C3H3InO6 (P63): calculated and measured properties

### Volume
| source | value | notes |
|---|---|---|
| r2SCAN+rVV10 | 11.72 Å³/atom | calculated |
| lab | 12.11 Å³/atom | 298 K, diffraction |